First-principles data

- ordered SnS0.5Se0.5, nanosheet, on the lattice of Ge2SSe: DFT-PBEsol ionization energy 4.2 eV
- Fe4NbHf [F-43m, no. 216]: SevenNet-0 (machine-learned potential) shear modulus (Hill average) 51.25 GPa, Young's modulus (Hill average) 138.0 GPa, elastic constant C11 207.2 GPa, elastic constant C12 120.9 GPa, elastic constant C44 57.45 GPa, Poisson's ratio (Hill average) 0.346
- SrC2-II [C2/c, no. 15]: GW (G0W0 from PBEsol) computed band gap 4.0 eV
- NiW [R-3m, no. 166]: DFT-PBEsol (remark: doubtful: the cell is unstable against strain in DFT) elastic constant C11 313.1 GPa, elastic constant C12 361.2 GPa, elastic constant C13 142.5 GPa, elastic constant C33 476.4 GPa, elastic constant C44 84.69 GPa
- LiHNb2O6 [R3, no. 146], at 3 GPa: TPSS hole mass (harmonic mean over directions) 1.671 m_e
- Sc2Y2AlN5 [R3m]: MACE-MPA-0 (machine-learned potential) elastic constant C44 118.9 GPa, Poisson's ratio (Hill average) 0.236, longitudinal speed of sound in a polycrystal 8.307 km/s, transverse speed of sound in a polycrystal 4.883 km/s, elastic Debye temperature 700.1 K
- AgIn2 [I4/mmm], started as I4/mmm: DFT-PBE volume 23 Å³/atom; vs experiment: AgIn2 (I4/mcm): volume 22.17 Å³/atom (diffraction)
- GeSi5 [Pmma, no. 51]: DFT-PBE volume 21 Å³/atom
- Cu2SeI2 [Pmmm]: rev-vdW-DF2 density 4.988 g/cm³, mean distance to the nearest neighbour 2.453 Å, lattice constant a 3.933 Å, lattice constant b 3.969 Å, lattice constant c 9.807 Å, mean distance from the I site to its 2 nearest neighbours 2.548 Å
- SnSi2 [P3m1, no. 156]: MACE-MPA-0 (machine-learned potential) volume 25 Å³/atom
- Fe5Co2PdNi2 [P4/mmm], -1.5% uniaxial strain along [001]: EAM (force field) (remark: doubtful: it relaxed to a cell whose proportions differ from the given one's by over 8%) volume 12 Å³/atom
- ordered CdS0.625Se0.375 [P3m1, no. 156]: HSE03 computed band gap 1.5 eV